Simulation summary

formula  space group  system  measured  method  remark  result
ZnZr  #164  -  ZnZr (Pm-3m): volume 18.56 Å³/atom (diffraction)  HSE  -  volume per atom 20.1 Å^3/atom
MoNi2Al  #123  -  -  r²SCAN  without LO-TO splitting  highest-frequency Γ mode without LO–TO splitting 336 cm-1
WMo2  #63  -  -  PBEsol+DMFT  -  calculated energy gap 0.00 eV
HfW  Fd-3m  -  -  PET-OMAD-S (machine-learned potential)  -  E_form 0.11 eV atom⁻¹
LaCu3  #166  -  -  GGA-PBEsol  -  electrical resistivity at 300 K 26.6 μΩ cm
ordered Cd0.5Hg0.5S  #26  -  -  GGA-PBEsol  -  calculated energy gap 0.27 eV
PbSn2ZnS4  #8  under biaxial strain of +3% in the (100) plane  -  HSE  -  calculated energy gap 1.86 eV
Zn4OS3  #31  -  -  r²SCAN  -  static dielectric constant 9.1
Ba2Sb  #139  -  -  r²SCAN  doubtful  density of states N(E) averaged over approximately EF ± 0.4 eV 0.543 states/eV per atom
CN  #58  biaxially strained by +1% in the (010) plane, cell otherwise fixed  CN (Pbca): refractive index 1.462 (film, at 670 nm, 100 K, two-laser interferometry)  HSE06+BSE  -  589 nm refractive index with excitonic contributions included 2.301
InAlP2  P-4m2  +2% biaxial strain in the (001) plane  -  vdW-DF2  -  strain energy 5.703 meV per atom; average in-plane normal stress (+ tensile, − compressive) 1.842 GPa
K2Li2ThS4  C2/m  -  -  r²SCAN  -  static dielectric constant 10.5